Simulation summary

compound	symmetry	case	method	remark	result	lab value
Ga3Sc2AlPN5	P3, trigonal	ε_biax = +3% in the (11-20) plane	PBEsol	-	unit-cell parameter c 5.488 Å; density 4.305 g/cm³; average nearest-neighbor distance 2.006 Å; min. P–1NN distance 2.352 Å; first-shell P bond distance (max.) 2.775 Å; out-of-plane strain normal to (11-20) -2.355 %	-
SrZn2Ge2	I4/mmm, tetragonal	uniaxial strain ε = +2% along [100]	r2SCAN	-	unit-cell parameter c 10.46 Å; density 5.901 g/cm³; average nearest-neighbor distance 2.716 Å; min. Zn–1NN distance 2.572 Å; first-shell Zn bond distance (max.) 2.610 Å; ⟨ε_⊥⟩ -0.498 %	unstrained SrZn2Ge2 (I4/mmm): a = 4.391, c = 10.632 Å (powder XRD)
NaLiNb2O6	R3	-1.6% biaxial strain in the (11-20) plane	PBE	-	unit-cell parameter c 13.79 Å; density 4.473 g/cm³; average nearest-neighbor distance 1.954 Å; min. Na–1NN distance 2.302 Å; first-shell Na bond distance (max.) 2.575 Å; out-of-plane strain normal to (11-20) 1.240 %	-
MnNi3Al2	P4/mmm, tetragonal	uniaxial strain ε = -0.75% along [100]	PBEsol	-	unit-cell parameter c 8.598 Å; density 6.715 g/cm³; average nearest-neighbor distance 2.475 Å; min. Al–1NN distance 2.469 Å; first-shell Al bond distance (max.) 2.487 Å; ⟨ε_⊥⟩ 0.320 %	-
CaCN2	R-3m	+1.2% uniaxial strain along [11-20]	PBE	-	unit-cell parameter c 14.84 Å; density 2.223 g/cm³; average nearest-neighbor distance 1.547 Å; min. C–1NN distance 1.237 Å; first-shell C bond distance (max.) 1.237 Å; ⟨ε_⊥⟩ -0.278 %	unstrained CaCN2 (R-3m): a = 3.701, c = 14.714 Å (diffraction); unstrained CaCN2 (trigonal, R-3m): density 2.29 g/cm³ (293 K)
rutile titanium dioxide	-	uniaxial strain ε = -1% along [100]	PBEsol	-	unit-cell parameter c 2.945 Å; density 4.281 g/cm³; average nearest-neighbor distance 1.944 Å; min. Ti–1NN distance 1.944 Å; first-shell Ti bond distance (max.) 1.974 Å; ⟨ε_⊥⟩ 0.381 %	unstrained TiO2 (rutile, P42/mnm): a = 4.594, c = 2.962 Å, density 4.25 g/cm³ (synthetic)
TaNbCo6	P4/mmm, tetragonal	uniaxial strain ε = +1% along [100]	PBEsol	-	unit-cell parameter c 7.147 Å; density 11.26 g/cm³; average nearest-neighbor distance 2.526 Å; min. Ta–1NN distance 2.529 Å; first-shell Ta bond distance (max.) 2.545 Å; ⟨ε_⊥⟩ -0.312 %	-
HfTi4N5	I4/m, tetragonal	ε_biax = -3% in the (100) plane	r2SCAN	-	unit-cell parameter c 4.180 Å; density 7.630 g/cm³; average nearest-neighbor distance 2.074 Å; min. N–1NN distance 2.053 Å; first-shell N bond distance (max.) 2.217 Å; out-of-plane strain normal to (100) 1.816 %	-
strontium nickel molybdate	I4/m, tetragonal	uniaxial strain ε = +3% along [100]	r2SCAN	-	unit-cell parameter c 7.840 Å; density 5.739 g/cm³; average nearest-neighbor distance 2.070 Å; min. Sr–1NN distance 2.630 Å; first-shell Sr bond distance (max.) 2.960 Å	unstrained Sr2NiMoO6 (I4/m): a = 5.549, c = 7.896 Å (diffraction)
W2CoAl5	P4/mmm, tetragonal	uniaxial strain ε = +1.5% along [100]	PBEsol	-	unit-cell parameter c 8.163 Å; density 8.133 g/cm³; average nearest-neighbor distance 2.650 Å; min. W–1NN distance 2.650 Å; first-shell W bond distance (max.) 2.855 Å; ⟨ε_⊥⟩ -0.524 %	-
AgInTe2	R3m	-1.6% biaxial strain in the (11-20) plane	PBEsol	-	unit-cell parameter c 19.03 Å; density 7.545 g/cm³; average nearest-neighbor distance 2.835 Å; min. Te–1NN distance 2.759 Å; first-shell Te bond distance (max.) 2.975 Å; out-of-plane strain normal to (11-20) 2.130 %	unstrained AgInTe2 (chalcopyrite, I-42d): density 6.08 g/cm³
PtNiSi2	P4mm, tetragonal	uniaxial strain ε = +3% along [100]	r2SCAN	-	unit-cell parameter c 4.824 Å; density 9.796 g/cm³; average nearest-neighbor distance 2.345 Å; min. Ni–1NN distance 2.296 Å; first-shell Ni bond distance (max.) 2.838 Å; ⟨ε_⊥⟩ -1.186 %	-
In2GaScN4	I-4, tetragonal	ε_biax = +1.6% in the (100) plane	PBEsol	-	unit-cell parameter c 9.830 Å; density 5.861 g/cm³; average nearest-neighbor distance 2.034 Å; min. In–1NN distance 2.163 Å; first-shell In bond distance (max.) 2.177 Å; out-of-plane strain normal to (100) -2.253 %	-
bilayer strontium ruthenate	I4/mmm, tetragonal	ε_biax = -1.5% in the (100) plane	PBE	-	unit-cell parameter c 20.17 Å; density 6.064 g/cm³; average nearest-neighbor distance 2.113 Å; min. O–1NN distance 1.956 Å; first-shell O bond distance (max.) 2.003 Å; out-of-plane strain normal to (100) 0.854 %	unstrained Sr3Ru2O7 (I4/mmm): a = 3.88, c = 20.68 Å
titanium nitride	P6_3/mmc, hexagonal	uniaxial strain ε = -1% along [11-20]	PBEsol	-	unit-cell parameter c 10.51 Å; density 5.385 g/cm³; average nearest-neighbor distance 2.113 Å; min. N–1NN distance 2.102 Å; first-shell N bond distance (max.) 2.153 Å; ⟨ε_⊥⟩ 0.195 %	unstrained TiN (cubic (fcc), Fm-3m): density 5.4 g/cm³
Ba2HfZrO6	P4/mmm, tetragonal	uniaxial strain ε = +1.5% along [100]	PBE	-	unit-cell parameter c 4.207 Å; density 7.028 g/cm³; average nearest-neighbor distance 2.279 Å; min. O–1NN distance 2.103 Å; first-shell O bond distance (max.) 2.132 Å; ⟨ε_⊥⟩ -0.358 %	-
CdZnSi2O6	R3	+3% uniaxial strain along [1-100]	PBEsol	-	unit-cell parameter c 14.43 Å; density 5.528 g/cm³; average nearest-neighbor distance 1.843 Å; min. Cd–1NN distance 2.155 Å; first-shell Cd bond distance (max.) 2.496 Å; ⟨ε_⊥⟩ -0.858 %	-
TiPt4Te6Se4	P3m1, trigonal	-	rev-vdW-DF2	doubtful	unit-cell parameter c 26.89 Å	-
Cu3In4	I4/mmm	-1.5% biaxial strain in the (100) plane	r2SCAN	-	unit-cell parameter c 27.22 Å; density 8.118 g/cm³; average nearest-neighbor distance 2.736 Å; min. In–1NN distance 2.767 Å; first-shell In bond distance (max.) 3.512 Å; out-of-plane strain normal to (100) 1.950 %	-
PbCdS2	Pmn2_1, orthorhombic	-	PBE	doubtful	unit-cell parameter c 4.728 Å	-
zirconium silicate	I4_1/amd, tetragonal	ε_biax = +0.5% in the (100) plane	r2SCAN	-	unit-cell parameter c 6.026 Å; density 4.595 g/cm³; average nearest-neighbor distance 1.712 Å; min. O–1NN distance 1.628 Å; first-shell O bond distance (max.) 1.629 Å; out-of-plane strain normal to (100) -0.261 %	unstrained ZrSiO4 (zircon, I41/amd): c = 6.015 Å (X-ray diffraction), density 4.68 g/cm³ (theoretical density)
phosphorus trichloride	P6_3, hexagonal	-	r2SCAN+D3(BJ)	doubtful	unit-cell parameter c 6.284 Å	-
In4AlP5	R3m, rhombohedral	ε_biax = +2.4% in the (10-10) plane	PBE	-	unit-cell parameter c 52.06 Å; density 4.087 g/cm³; average nearest-neighbor distance 2.528 Å; min. P–1NN distance 2.409 Å; first-shell P bond distance (max.) 2.635 Å; out-of-plane strain normal to (10-10) -1.592 %	-
Sr2TiSnO6	I4/m, tetragonal	ε_biax = -4.5% in the (100) plane	PBEsol	-	unit-cell parameter c 7.668 Å; density 6.146 g/cm³; average nearest-neighbor distance 2.038 Å; min. Sn–1NN distance 1.966 Å; first-shell Sn bond distance (max.) 2.045 Å; out-of-plane strain normal to (100) 3.568 %	-
manganese selenide	P6_3/mmc, hexagonal	external pressure of 16 GPa	PBEsol	not the ground state; doubtful	unit-cell parameter c 5.837 Å	MnSe (NiAs type, P63/mmc) at ambient pressure: a = 3.87, c = 6.3 Å (powder, 4.2 K, neutron diffraction)
ZrTi4N5	I4/m, tetragonal	uniaxial strain ε = +2.4% along [100]	PBE	-	unit-cell parameter c 4.329 Å; density 5.677 g/cm³; average nearest-neighbor distance 2.114 Å; min. Ti–1NN distance 2.079 Å; first-shell Ti bond distance (max.) 2.240 Å; ⟨ε_⊥⟩ -0.465 %	-
Zn3PbSn2P6	P-4m2, tetragonal	ε_biax = -3.6% in the (100) plane	PBE	-	unit-cell parameter c 16.48 Å; density 5.072 g/cm³; average nearest-neighbor distance 2.399 Å; min. Pb–1NN distance 2.579 Å; first-shell Pb bond distance (max.) 2.604 Å; out-of-plane strain normal to (100) 2.548 %	-
TaMoS4	P-3m1, trigonal	ε_biax = -0.8% in the (10-10) plane	PBE+D3(BJ)	-	unit-cell parameter c 23.82 Å; density 6.295 g/cm³; average nearest-neighbor distance 2.427 Å; min. Mo–1NN distance 2.409 Å; first-shell Mo bond distance (max.) 2.419 Å; out-of-plane strain normal to (10-10) 0.272 %	-
Pd8PI	P-4, tetragonal	uniaxial strain ε = +1% along [110]	PBE	-	unit-cell parameter c 5.851 Å; density 10.09 g/cm³; average nearest-neighbor distance 2.409 Å; min. Pd–1NN distance 2.354 Å; first-shell Pd bond distance (max.) 2.415 Å; ⟨ε_⊥⟩ -0.377 %	-
NdIr3B2	P6/mmm	+2.4% uniaxial strain along [11-20]	PBEsol	-	unit-cell parameter c 2.888 Å; density 15.29 g/cm³; average nearest-neighbor distance 2.299 Å; min. B–1NN distance 2.177 Å; first-shell B bond distance (max.) 2.189 Å; ⟨ε_⊥⟩ -0.635 %	-
TaNbCo4	R-3m, rhombohedral	uniaxial strain ε = -2% along [1-100]	PBEsol	-	unit-cell parameter c 23.10 Å; density 11.68 g/cm³; average nearest-neighbor distance 2.445 Å; min. Ta–1NN distance 2.690 Å; first-shell Ta bond distance (max.) 2.889 Å; ⟨ε_⊥⟩ 0.571 %	-
Ag2InGaSe4	I-4	-2.4% biaxial strain in the (110) plane	PBEsol	-	unit-cell parameter c 11.25 Å; density 5.891 g/cm³; average nearest-neighbor distance 2.481 Å; min. Ga–1NN distance 2.416 Å; first-shell Ga bond distance (max.) 2.430 Å; out-of-plane strain normal to (110) 2.555 %	-